{"compound": "HgSrBr4", "space_group": "I41/a, tetragonal", "method": "HSE", "computed direct band gap [eV]": 3.26}
{"compound": "CdHgCa2S4", "space_group": "I-42m, tetragonal", "method": "HSE", "volume [Å3/atom]": 28.3}
{"compound": "AlNd3O6", "space_group": "Cmc21, orthorhombic", "method": "r²SCAN", "rigidity modulus [GPa]": 59}
{"compound": "Ho2InTe", "space_group": "Fm-3m", "method": "r2SCAN+rVV10, with independent particles", "k_film(365 nm)": 2.40, "real part of the film's complex refractive index at 365 nm": 2.08}
{"compound": "spinel Sc2MgSe4", "method": "a thermal average over PBEsol's bands (fitted to HSE06's)", "HSE06 conductivity effective mass of electrons [m0]": 0.489}
{"compound": "chalcopyrite BeGeAs2", "system": "(110) surface", "method": "r2SCAN+rVV10", "γ_surf [J/m²]": 1.07}
{"compound": "YKGeS4", "space_group": "P21, monoclinic", "method": "DD-r2SCANH with spin-orbit coupling", "offset of the lowest direct gap above the band gap computed with DD-r²SCANH [eV]": 0.05}
{"compound": "akermanite MgCa2Si2O7", "method": "HSE", "computed VBM–CBM gap [eV]": 6.28, "experiment": "optical gap 7.0 eV (roughly, between 10 K and room temperature, from the excitation spectra of Eu²⁺)"}
{"compound": "MoP2", "space_group": "Cmc21", "method": "phonons alone in r2SCAN, at 300 K", "electron MFP at 300 K from r²SCAN [nm]": 16.7}
{"compound": "NaCu4As2", "space_group": "R-3m", "method": "r2SCAN+rVV10", "computed VBM–CBM gap [eV]": 0.00}
{"compound": "CuZn2AlS4", "space_group": "I-42m", "method": "HSE", "lattice thermal conductivity (LTC) along the highest-LTC direction, HSE06-BTE, 300 K [W/m·K]": 11.52}
{"compound": "Nd3CuGa3", "space_group": "C2/m", "method": "r²SCAN", "rigidity modulus [GPa]": 31, "Young's modulus (Y) [GPa]": 80}
{"compound": "rhombohedral FeBiO3", "space_group": "R3c, rhombohedral", "method": "a switching path (energies and Berry phases in r2SCAN+U+rVV10)", "ideal switching field [MV/cm]": 10.9}
{"compound": "HfRb2O3", "space_group": "Cmcm, orthorhombic", "method": "r2SCAN0", "remark": "without LO-TO splitting", "highest-frequency Γ mode without LO–TO splitting [cm^-1]": 746}
{"compound": "Ga2Au", "space_group": "Fm-3m, cubic", "method": "r2SCAN, harmonic", "upper limit of the r2SCAN phonon spectrum [cm^-1]": 182, "ω_min at cell-doubling q-points (r2SCAN, negative if imaginary) [cm^-1]": 28, "upper-to-lower edge frequency ratio of the lowest phonon band gap (r2SCAN, 1 if no gap)": 1.08, "RMS displacement of Au along one axis at 0 K (r2SCAN) [angstrom]": 0.03708, "Au phonon band center from r2SCAN [cm^-1]": 89, "r²SCAN average force constant of gold [N/m]": 120}
{"compound": "LaTeCl", "space_group": "P4/nmm, tetragonal", "system": "(211) surface", "method": "r2SCAN+rVV10", "ionization potential [eV]": 4.97}
{"compound": "chalcopyrite SnBeAs2", "space_group": "I-42d, tetragonal", "method": "HSE06+D3", "ΔEf [eV per atom]": -0.23}
{"compound": "Zr2Se3S3", "space_group": "Pm, monoclinic", "method": "HSE", "computed VBM–CBM gap [eV]": 1.27}
{"compound": "Nd6Zn5", "space_group": "I4/mmm", "method": "GGA-PBEsol", "volume [Å3/atom]": 24.6}
{"compound": "Ba2La2Se5", "space_group": "Cmce", "method": "r²SCAN", "density [g cm⁻³]": 5.69, "decomposition energy (negative if stable) [meV atom⁻¹]": 14, "crystal binding energy relative to isolated atoms [eV per atom]": 5.10}
{"compound": "HgGa4As4S", "space_group": "R3m", "method": "HSE", "computed VBM–CBM gap [eV]": 1.03}
{"compound": "Ta2Ru5SiB2", "space_group": "P4/mbm", "method": "r²SCAN", "magnetic moment [Bohr magnetons per atom]": 0.00}
{"compound": "Zr9Co7In14", "space_group": "Fm-3m", "system": "(311) surface", "method": "r²SCAN", "remark": "perhaps lowered by a distortion", "γ_surf [J/m²]": 1.38}
{"compound": "SnRh6W", "space_group": "P4/mmm, tetragonal", "method": "r²SCAN", "bulk modulus K [GPa]": 255}
{"compound": "BiZr", "space_group": "Cmcm, orthorhombic", "system": "(010) surface", "method": "r2SCAN+rVV10", "γ_surf [J/m²]": 0.89}
{"compound": "Mg2PN3", "space_group": "Cmc21", "method": "HSE", "computed VBM–CBM gap [eV]": 5.06, "experiment": "band gap 5.3 eV (powder, N K-edge X-ray emission and absorption spectroscopy)"}
{"compound": "ZnBeGe2As4", "space_group": "I-4, tetragonal", "system": "(116) surface", "method": "r²SCAN", "γ_surf [J/m²]": 0.87}
{"compound": "SnAg2SrS4", "space_group": "I222, orthorhombic", "method": "r²SCAN", "density [g cm⁻³]": 4.75, "decomposition energy (negative if stable) [meV atom⁻¹]": -7, "crystal binding energy relative to isolated atoms [eV per atom]": 3.70}
{"compound": "Nb8K3O10F4", "space_group": "P4mm, tetragonal", "method": "r²SCAN", "transport spin polarisation Pt (negative for minority spin) [%]": -6, "minimum plasma frequency over all directions [eV]": 0.03, "plasma frequency maximized over polarization directions [eV]": 2.53, "resistivity–mean free path product [10⁻¹⁶ Ω m²]": 46.1, "best-axis resistivity scaling figure of merit ρ0 × λ [10⁻¹⁶ Ω m²]": 30.7, "rms Fermi velocity [10⁵ m/s]": 3.22}
{"compound": "Bi2TmO4Cl", "space_group": "P4/mmm, tetragonal", "method": "the Bethe-Salpeter equation for an X-ray absorption spectrum (on r2SCAN's bands)", "σ_abs at the first O K-edge XAS peak (BSE) [Mb]": 2.07}
{"compound": "TiThO4", "space_group": "I41/a, tetragonal", "method": "HSE", "ΔEf [eV per atom]": -3.60}
{"compound": "ZrMgO3", "space_group": "R-3, rhombohedral", "method": "r²SCAN", "volume [Å3/atom]": 11.6}